crystal  space group  system  functional  remark  result  measured
Sc8ZrN6  R-3  temperature: 1600  PET-MAD, by classical dynamics at 300 K  -  linear CTE at 300 K (MD, universal potential) 9.5 ppm/°C  -
Sc3Ge4  Cmcm  -  DFT (r2SCAN)  -  formation energy per atom -0.74 eV per atom  -
β-NiC2O4  -  -  hybrid DFT (HSE06)  -  maximum local moment m_max 1.72 μB; magnetization 0.00 T; energy change from FM to the most stable non-FM ordering -16 meV per magnetic atom  -
LaMgPd  P-62m  -  DFT (PBEsol)  -  ρ 6.45 g/cc; energy above the convex hull of competing phases -14 meV per atom; DOS at the Fermi level 0.72 per eV per atom  -
Mn4Fe2Ga3  I4/mmm  -  DFT (r2SCAN)  -  maximum local moment m_max 3.45 μB; magnetization 0.00 T; magnitude of the spin polarization at the Fermi level 0.00 %; energy change from FM to the most stable non-FM ordering -11 meV per magnetic atom  -
ZrPdSn  Pnma  -  DFT (r2SCAN)  -  ρ 8.84 g/cc; energy above the convex hull of competing phases 139 meV per atom; E_coh per atom 5.07 eV per atom; DOS at the Fermi level 0.12 per eV per atom  ZrPdSn (AgAsMg type, F-43m): density = 8.32 g/cm³ (powder, X-ray density)
SrGa2O4  P21/c  V_O^{0}, μ_O at the O-rich limit  DFT (r2SCAN)  -  defect formation enthalpy ΔHf 4.14 eV  -
Hg27S26Br  F-43m  (110) surface  DFT (r2SCAN)  -  vacuum work function 4.46 eV  -
PbGe3S4  Pm  -  DFT (r2SCAN)  -  ρ 4.99 g/cc; energy above the convex hull of competing phases 76 meV per atom; E_coh per atom 3.62 eV per atom  -
ordered EuMg0.5Zn0.5  P4/mmm  -  r2SCAN+rVV10  -  rigidity modulus 22 GPa; Young's modulus 53 GPa  -
Mn2FeSi  F-43m  -  DFT (r2SCAN)  -  mean atomic volume 11.3 Å^3/atom  -
ThAsTe  P4/nmm  -  r2SCAN+rVV10  -  magnetization M 0.00 μB/atom  -
Gd(CN2)F  Cmcm  -  DFT (r2SCAN)  -  formation energy per atom -1.82 eV per atom  -
Pt2MnSi  Pnma  V_Mn^{0}, μ_Mn at the Mn-rich limit  DFT (r2SCAN)  -  defect formation enthalpy ΔHf 1.88 eV  -
MoRu3(10-10) surface  P63/mmc  -  DFT (r2SCAN)  -  surface formation energy 2.73 J/m2  -
Hf2Sn(211) surface  I4/mcm  -  DFT (r2SCAN)  -  surface formation energy 1.60 J/m2  -
fluorite-type AuGa2(331) surface  -  -  DFT (r2SCAN)  -  surface formation energy 0.78 J/m2  -
Ti3Mn2Rh(001) surface  P4/mmm  -  BEEF-vdW, on RPBE's structures  -  O adsorption energy (BEEF-vdW) -2.96 eV  -
Ba3Ca3Mo2N8  P212121  -  DFT (r2SCAN)  -  magnetization M 0.00 μB/atom  -
YSiSe3  P21/c  -  r2SCAN+rVV10  -  formation energy per atom -1.32 eV per atom  -
tetragonal Zn2TiO4  -  -  hybrid DFT (HSE06)  -  calculated direct band gap 4.17 eV  Zn2TiO4 (cubic inverse spinel, Fd-3m): optical gap = 3.44 eV (direct Tauc plot, phase assigned within multiphase powder, diffuse reflectance Tauc plot)
Cr5N6  P63/mcm  Li_i  DFT (r2SCAN)  may include the filling of a band  binding energy for single-Li insertion 1.84 eV; insertion voltage for a single Li atom 1.84 V  -
HfTe5  Cmcm  -  DFT (r2SCAN)  -  mean atomic volume 35.5 Å^3/atom  volume = 32.95 Å³/atom (diffraction)
Cu2CdSnTe3S  Cm  -  HSE06+D3  -  magnetization M 0.00 μB/atom  -